First-principles data

Task: estimate the PBEsol+U result for magnesium cadmium zinc selenide (MgCdZn₅Se₇) (space group R3m, #160).
Answer: calculated E_g (direct) 1.199 eV

Q: What does DSH give for Li₂TlPO₄ (space group I4̄2m, #121) (-1% uniaxial deformation along [100])?
A: The calculated E_g (direct) is 5.743 eV.

Q: What does DD-r2SCANH+SOC give for beryllium cadmium telluride (BeCd₂Te₃) (space group P3m1, #156) ((0001) biaxial strain, ε = -2.4%)?
A: The calculated E_g (direct) is 1.778 eV.

Task: estimate the mBEEF result for 2H-tungsten diselenide ((0001) biaxial strain, ε = +0.75%).
Answer: calculated E_g (direct) 1.436 eV
When unstrained WSe2 (P63/mmc) is measured, the smallest direct gap is 1.62 eV (300 K, piezoreflectance).